monoclinic GaAlO3 (space group No. 12) by r2SCAN => total magnetic moment per atom 0.00 μB per atom
Ta9C8S2 (space group No. 166) by r2SCAN+rVV10 => total magnetic moment per atom 0.00 μB per atom
Sr3SCl4 (space group No. 186) by r2SCAN => formation energy from the elements -2.70 eV atom⁻¹
Cs2MnS2 (space group Ibam) by r2SCAN => V/N 32.9 Å³ per atom; vs experimental value: volume 33.54 Å³/atom (diffraction)